DFT results

AlAs, (001) biaxial strain, ε = +2.25%
functional: PET-OMat-S (machine-learned potential)
volume: 24.1 Å³ per atom
experiment: unstrained AlAs (F-43m): volume 22.67 Å³/atom (diffraction)

Hf2O9Sr3Zr in P4/mmm, (110) biaxial strain, ε = -2.25%
functional: PBEsol
volume: 13.5 Å³ per atom